DFT results

Sb₄SiTe₇ [P-3m1], start: r²SCAN by G0W0@r2SCAN => least direct gap by G0W0 from r2SCAN 0.57 eV, excess of the least direct gap over the band gap by G0W0 from r2SCAN 0.00 eV
LiSr3RuO6 [R-3c] by HSE06 => calculated least direct gap 2.93 eV
SrGeSe₂ [Pmc2₁] by r2SCAN => lattice thermal conductivity along a at 300 K by the Boltzmann equation in r2SCAN 2.52 W/(m K), lattice thermal conductivity along b at 300 K by the Boltzmann equation in r2SCAN 1.85 W/(m K), lattice thermal conductivity along c at 300 K by the Boltzmann equation in r2SCAN 1.27 W/(m K), free path beyond which half of the heat is carried at 300 K by the Boltzmann equation in r2SCAN 11.0 nm, mean lattice thermal conductivity with one isotope of each element at 300 K by the Boltzmann equation in r2SCAN 1.91 W/(m K), share of the heat-carrying phonons' scattering that is by four-phonon collisions at 300 K by the Boltzmann equation in r2SCAN 8.0 %
SrCa3O4 [Pm-3m] by r2SCAN => bulk modulus 110 GPa
ordered Hg₀.₈Zn₀.₂Te [R3m] by r2SCAN+rVV10 => density 7.49 g/cm³, energy above competing phases 14 meV/atom, cohesive energy 1.94 eV/atom
Co₂P₅O₁₅ [P2/c] by r2SCAN+U (remark: the magnetic order is undecided) => largest atomic moment 2.86 μB, magnetisation 0.00 T, size of the spin polarisation at Fermi level 0.00 %, lead of parallel spins over the best other order -2 meV per magnetic atom
Zn₂TaN₃ [Cmc2₁] by r2SCAN+rVV10 => density 7.85 g/cm³, energy above competing phases -100 meV/atom, cohesive energy 5.07 eV/atom
ZnIn₂SnP₄ [I-42m], temperature: 300, mass of: Sn, mass: 65.4 by Boltzmann equation in r2SCAN, with Sn's mass set to 65.4 => share of the lattice thermal conductivity that is tunnelling between modes at 300 K by the Boltzmann equation in r2SCAN, with one element's mass changed 0.19 %, share of the heat-carrying phonons' scattering that is by four-phonon collisions at 300 K by the Boltzmann equation in r2SCAN, with one element's mass changed 18.1 %, free path beyond which half of the heat is carried at 300 K by the Boltzmann equation in r2SCAN, with one element's mass changed 392.4 nm, lattice thermal conductivity along a at 300 K by the Boltzmann equation in r2SCAN, with one element's mass changed 34.54 W/(m K), lattice thermal conductivity along b at 300 K by the Boltzmann equation in r2SCAN, with one element's mass changed 34.54 W/(m K), lattice thermal conductivity along c at 300 K by the Boltzmann equation in r2SCAN, with one element's mass changed 32.18 W/(m K)
6H-perovskite Ba₃MgIr₂O₉ by r2SCAN => shear modulus 59 GPa, Young's modulus 152 GPa
Ba₄Ti₁₁O₂₆ [P1] by r2SCANh => volume 12.9 Å³ per atom
Mg₂WN₃ [C2/c], (20-1) surface by r2SCAN => work function 2.84 eV
DyMnFe [Imma] by r2SCAN (remark: 4f moments left out) => largest atomic moment 3.55 μB, magnetisation 0.00 T, size of the spin polarisation at Fermi level 0.00 %, lead of parallel spins over the best other order -82 meV per magnetic atom
potassium bromate [R3m] by HSE06 => calculated band gap 5.19 eV
strontium orthoborate [R-3c] by HSE06 => energy of formation -2.95 eV per atom
In₂HfS₃ [P2₁/m] by HSE06 => calculated band gap 0.56 eV
MgFeVMo₃O₁₄ [P1] by r2SCAN+U => largest atomic moment 3.98 μB, magnetisation 0.00 T, lead of parallel spins over the best other order -4 meV per magnetic atom
Pt₃GaB [Cmcm], (130) surface by r2SCAN => surface energy 1.00 J/m²
W₃Mo₄ [I4/mmm], (217) surface by r2SCAN => work function 4.14 eV
MgNbPd6 [Fm-3m] by r2SCAN => width of the hyperbolic range of photon energy 0.00 eV, chroma C* 8, lightness L* 81, redness a* 5, yellowness b* -7, least plasma energy over polarisations 4.06 eV
Pd₄Se [P-42₁c] by r2SCAN => resistivity at 300 K of a square wire 8 nm wide in r2SCAN, with any correction for spin-orbit coupling 69.6 μΩ cm, Drude lifetime of the electrons at 300 K in r2SCAN, with any correction for spin-orbit coupling 13.3 fs, phonon-limited resistivity at 77 K by Ziman's formula in r2SCAN, with any correction for spin-orbit coupling 10.26 μΩ cm, plasma energy in r2SCAN 2.63 eV, rise of the phonon-limited resistivity with temperature at 300 K in r2SCAN, with any correction for spin-orbit coupling 0.349 % per K, ratio of the highest to the lowest resistivity by direction in r2SCAN, with any correction for spin-orbit coupling 1.45
LiBe2GaSe4 [I-42m] by r2SCAN+rVV10 => energy of formation -0.95 eV per atom
BiGaTeO6 [P312] by r2SCAN => lattice thermal conductivity in its best direction at 300 K by the Boltzmann equation in r2SCAN 5.96 W/(m K)
Tl₂CdSnTe₄ [I-42m] by r2SCAN => volume 34.0 Å³ per atom [expt.: volume 32.02 Å³/atom (175 K, diffraction)]
ScV₃O₉ [P2₁/m], temperature: 300 by HSE06 => lattice thermal conductivity in its best direction at 300 K by the Boltzmann equation in HSE06 4.18 W/(m K), mean lattice thermal conductivity with one isotope of each element at 300 K by the Boltzmann equation in HSE06 3.54 W/(m K), share of the heat-carrying phonons' scattering that is by four-phonon collisions at 300 K by the Boltzmann equation in HSE06 11.4 %, free path beyond which half of the heat is carried at 300 K by the Boltzmann equation in HSE06 14.7 nm, lattice thermal conductivity along a at 300 K by the Boltzmann equation in HSE06 2.91 W/(m K), lattice thermal conductivity along b at 300 K by the Boltzmann equation in HSE06 4.18 W/(m K)
yttrium orthoaluminate perovskite by DD-RSH-CAM with spin-orbit coupling => calculated excess of the least direct gap over the band gap by DD-RSH-CAM 0.00 eV
Er₄CdS₂ [Cmcm], (023) surface by r2SCAN => work function 3.12 eV
W₂AlB₂ [P4/mbm] by r2SCAN => energy of formation -0.34 eV per atom
MnVO₄ [Cmcm] by r2SCAN => shear modulus 40 GPa, Young's modulus 107 GPa
HfS₂Cl₂ [C2/m] by r2SCAN+D4 => net moment 0.00 μB per atom
Nb₃S₂ [I4/mmm] by vdW-DF-cx => energy of formation -0.83 eV per atom
Zr₂Be₂Tl [Cmmm], (061) surface by r2SCAN => surface energy 1.88 J/m²
Sc₂Ti₂O₇ [C2/m] by r2SCANh => electronic permittivity 4.06, lowest optical vibration at Γ 107 cm⁻¹, highest vibration at Γ, with the longitudinal shift 1014 cm⁻¹